DFT results

wurtzite mercury sulfide was studied in GGA-PBE, where its volume per atom equals 27 Å3/atom. Measurements on HgS (F-43m) find a volume of 25.05 Å³/atom (diffraction). gallium nitride (GaN) ((0001)-plane biaxial strain: -0.75%) was studied in GFN1-xTB (tight binding), where its volume per atom equals 13 Å3/atom. Measurements on unstrained GaN (P63mc) find a volume of 11.52 Å³/atom (diffraction). Within r²SCAN, dibarium nitride (Ba2N) in R-3m, #166 (under 1 GPa) is found to have a volume per atom of 34 Å3/atom. Experimentally, Ba2N (R-3m) at ambient pressure has a volume of 35.03 Å³/atom (293 K, diffraction). β-tin in I4_1/amd, #141 (under 1.5 GPa) was studied in GFN1-xTB (tight binding), where its volume per atom equals 22 Å3/atom. Measurements on Sn (I41/amd) at ambient pressure find a volume of 27.06 Å³/atom (298 K, diffraction). Within r²SCAN, c-boron phosphide is found to have a volume per atom of 12 Å3/atom. Experiment gives it a volume of 11.77 Å³/atom (diffraction). Within PET-OMat-S (machine-learned potential), zinc-blende AlAs in F-43m is found to have a volume per atom of 24 Å3/atom. In the lab, it shows a volume of 22.67 Å³/atom (diffraction). Within GGA-PBEsol, Hf2CN in P4/mmm, #123 is found to have a volume per atom of 12 Å3/atom. Within GGA-PBEsol, lanthanum oxychloride (LaOCl) in P4/nmm, #129 (under 3 GPa) is found to have a volume per atom of 18 Å3/atom. In experiments on LaOCl (P4/nmm) at ambient pressure, the volume is 19.47 Å³/atom (293 K, diffraction). Within r²SCAN+rVV10, ordered Sc0.5Ga0.5N in R3m, #160 is found to have a volume per atom of 13 Å3/atom. InGaN2 in R-3m (+3% uniaxial strain along [0001]) was studied in GFN1-xTB (tight binding), where its volume per atom equals 13 Å3/atom. Within GGA-PBEsol, Ti2InN MAX phase is found to have a volume per atom of 14 Å3/atom. Within LAK, rock-salt SrSe in Fm-3m is found to have a volume per atom of 32 Å3/atom. Experimentally, SrSe (Fm-3m) has a volume of 30.23 Å³/atom (diffraction).